Formula & Space group & Case & Functional & Remark & Result & measured \\
\hline
Tl$_{2}$O$_{6}$BrCl & R3m & - & BLYP & - & formation energy from the elements -0.17 eV per atom & - \\
ilmenite-type MgSiO$_{3}$ & - & -4.5% uniaxial deformation along [1$\bar{1}$00] & PBEsol & - & volume 8.6 Å³ per atom & unstrained MgSiO3 (R-3): volume = 8.75 Å³/atom (diffraction) \\
Sc$_{2}$InS & R3m & sheared by +3.38% between the [0001] and [1$\bar{1}$00] axes & r2SCAN & - & mean nearest-neighbour distance 2.657 angstrom; smallest first-neighbour distance of indium 3.053 angstrom; distance from indium to the furthest atom in its first coordination sphere 3.180 angstrom & - \\
LaInHgS3 & Cmcm, no. 63 & - & r2SCAN & - & distance from indium to the furthest atom in its first coordination sphere 3.236 angstrom & - \\
Sn$_{3}$WTe$_{2}$S$_{2}$Se$_{4}$ & Pm & keeping the Mo$_{3}$WTe$_{2}$S$_{2}$Se$_{4}$ lattice & r2SCAN+rVV10 & - & DOS within ~0.4 eV of E$_{F}$ 0.404 states/eV per atom & - \\
Eu2ZnH6 & P-3m1 & - & PBEsol & - & mass per unit volume 6.838 g/cm^3; mean nearest-neighbour distance 1.963 angstrom; unit cell dimension a 5.090 angstrom; cell length c 4.063 angstrom; average of the 6 shortest interatomic distances from the Zn site 1.829 angstrom & - \\
Cr & Im$\bar{3}$m & under biaxial strain of +0.5% in the (001) plane & TPSS & - & reflectance R at λ = 589 nm 65.17 %; index of refraction n for 589 nm light 4.714; optical extinction coefficient at a wavelength of 589 nm 4.635; index of refraction n for 193 nm light 0.851; optical extinction coefficient at a wavelength of 193 nm 1.909 & unstrained Cr (Im-3m): refractive index = 3.1935 (at 600 nm, 298 K) \\
Pt$_{2}$PbGa$_{2}$ & P6$_{3}$/mmc & keeping the Pt$_{2}$PbSi$_{2}$ lattice & LDA & - & computed bandgap energy 0.00 eV & - \\
PbZrO3 & Pbam & - & evGW0@r2SCAN & - & computed minimum vertical band gap 3.806 eV & - \\
Zr5Ru4Co & P4/mmm & - & SevenNet-l3i5 (machine-learned potential) & - & volume 17.4 Å³ per atom & - \\
WMo2Te6 & C2/m & +1.2% biaxial strain in the (001) plane & rVV10 & - & volume 27.2 Å³ per atom & - \\
orthorhombic antiperovskite Ca$_{3}$SiO & Pnma & -2.25% uniaxial deformation along [100] & HSE06 & - & computed minimum vertical band gap 0.584 eV; elastic strain energy 4.429 meV/atom; stress along the uniaxial loading direction (positive for tension) -2.953 GPa & unstrained Ca3SiO (Pnma): band gap = 0.87 eV (powder, diffuse reflectance) \\
RhC$_{6}$N$_{6}$H$_{3}$ & P$\bar{3}$1m & under biaxial strain of -1.2% in the (0001) plane & r2SCAN & doubtful & hole eff. mass (directional harmonic avg.) 2.816 m₀ & - \\
Cu$_{5}$RuAl$_{6}$ & Cmmm & - & WC & - & computed bandgap energy 0.00 eV & - \\
Ag$_{3}$P$_{11}$ & Cm & under biaxial strain of +1% in the (100) plane & r2SCAN & doubtful: the result may have an error that comes from the set-up or the analysis & distance from phosphorus to the furthest atom in its first coordination sphere 2.579 angstrom & - \\
In$_{4}$NP$_{2}$As & Pmm2 & ordering with Pmm2 symmetry, 29% of pairs unlike & GFN1-xTB (tight binding) & - & volume 24.1 Å³ per atom & - \\
ZrMo$_{2}$SnSe$_{8}$ & P2/m & at 4 GPa & GFN1-xTB (tight binding) & - & volume 19.4 Å³ per atom & - \\
NbCo$_{4}$Al$_{3}$ & P4/mmm & - & LDA+SOC & - & DOS within ~0.2 eV of E$_{F}$ 0.424 states/eV per atom & - \\
Zr$_{4}$TiMoN$_{6}$ & Amm2 & - & PET-OMat-S (machine-learned potential) & - & bulk modulus K 241 GPa & - \\
Ba$_{3}$Ga$_{2}$Ge$_{2}$ & Immm & - & PET-OMat-S (machine-learned potential) & - & formation energy from the elements -0.55 eV per atom & - \\
CoAgBi$_{6}$ & R$\bar{3}$ & - & PET-OMat-S (machine-learned potential) & - & c$_{44}$ 14.15 GPa; ν (Hill average) 0.434; longitudinal sound velocity v$_{l}$ (polycrystalline) 2.430 km s⁻¹; transverse acoustic velocity v$_{T}$ in polycrystalline form 0.832 km s⁻¹; Debye temperature from elastic constants 92.29 K & - \\
La$_{2}$BiAs & P4/mmm & - & r2SCAN & - & DOS within ~0.2 eV of E$_{F}$ 0.055 states/eV per atom; isotropic shear modulus μ (Hill approximation) 36.10 GPa; VRH-averaged elastic modulus E 90.00 GPa; c$_{11}$ 104.4 GPa; c$_{12}$ 52.91 GPa; c$_{13}$ 19.64 GPa & - \\
C$_{22}$F$_{14}$ & C2/m & - & HSE06+D3 & - & volume 12.7 Å³ per atom & volume = 12.50 Å³/atom (diffraction) \\
ScSeO & P-1 & - & PBEsol & doubtful: the k-mesh, or the interpolation on it, may be too coarse & isotropic shear modulus μ (Hill approximation) 33.37 GPa; VRH-averaged elastic modulus E 77.19 GPa & - \\